Computed values

Task: estimate the r²SCAN result for ordered Hg₀.₈Zn₀.₂Se (space group R3m).
Answer: volume 28.1 Å³ per atom

Task: estimate the r2SCAN+rVV10 result for LuWN₂ (space group Pnma).
Answer: volume 11.4 Å³ per atom

Task: estimate the r²SCAN result for La₂ZrO₅ (space group Pnma).
Answer: volume 16.5 Å³ per atom

Task: estimate the r²SCAN result for Fe₂Ni (space group Cmcm).
Answer: volume 11.6 Å³ per atom

Task: estimate the r²SCAN result for DyCo₃Si₂ (space group Imma).
Answer: volume 13.2 Å³ per atom

Q: What does r2SCAN+rVV10 give for Rb5CuO2S (space group P4/mmm)?
A: The volume is 29.8 Å³ per atom.

Task: estimate the HSE06+D3 result for indium monotelluride (space group P6₃/mmc).
Answer: volume 33.9 Å³ per atom
When InTe (Fm-3m) is measured, the volume is 29.22 Å³/atom (diffraction).

Q: What does optB86b-vdW give for tin sesquiselenide (space group P3̄m1)?
A: The volume is 26.2 Å³ per atom.

Q: What does r²SCAN give for LiCa₃Ga₃ (space group C2/m)?
A: The volume is 24.8 Å³ per atom.

Q: What does rev-vdW-DF2 give for Pr2NdSi4 (space group Immm)?
A: The volume is 22.6 Å³ per atom.

Task: estimate the r²SCAN result for MgCd₂O₃ (space group Cmc2₁).
Answer: volume 14.5 Å³ per atom

Q: What does HSE06 give for zinc-blende GaP (space group F-43m)?
A: The volume is 20.4 Å³ per atom.
As measured, GaP (F-43m) has a volume of 20.24 Å³/atom (diffraction).

Q: What does r2SCAN+rVV10 give for CsCd₂Br₅ (space group P2₁/m)?
A: The volume is 32.5 Å³ per atom.

Task: estimate the r²SCAN result for K₂NiP₂ (space group Cmcm).
Answer: volume 24.4 Å³ per atom
When it is measured, the volume is 24.76 Å³/atom (diffraction).

Task: estimate the HSE06 result for PdRhO₂ delafossite.
Answer: volume 11.9 Å³ per atom

Task: estimate the r²SCAN result for ordered MgSiAs₀.₅P₁.₅ (space group C2).
Answer: volume 21.4 Å³ per atom

Task: estimate the r²SCAN result for A-site-ordered perovskite TmCu₃Mn₄O₁₂.
Answer: volume 9.4 Å³ per atom

Q: What does HSE06 give for BeZnGe₂As₄ (space group I4̄2m)?
A: The volume is 21.1 Å³ per atom.

Q: What does r2SCAN+U give for CaCu₃O₄ (space group Pm3̄n)?
A: The volume is 10.7 Å³ per atom.

Task: estimate the r²SCAN result for Zr₂Tc (space group Cmcm).
Answer: volume 19.6 Å³ per atom

Task: estimate the HSE06 result for Cu₃TaSe₂S₂ (space group Cmm2).
Answer: volume 22.7 Å³ per atom

Q: What does PBEsol give for rubidium trisulfide (space group Cmc2₁)?
A: The volume is 29.2 Å³ per atom.
In the lab, Rb2S3 (Cmc21) shows a volume of 30.28 Å³/atom (diffraction).

Task: estimate the r²SCAN result for CaLu2O4 (space group Pnma).
Answer: volume 13.1 Å³ per atom
Experiment gives it a volume of 13.29 Å³/atom (diffraction).

Task: estimate the r²SCAN result for Sr3Ge2O7 (space group I4/mmm).
Answer: volume 12.2 Å³ per atom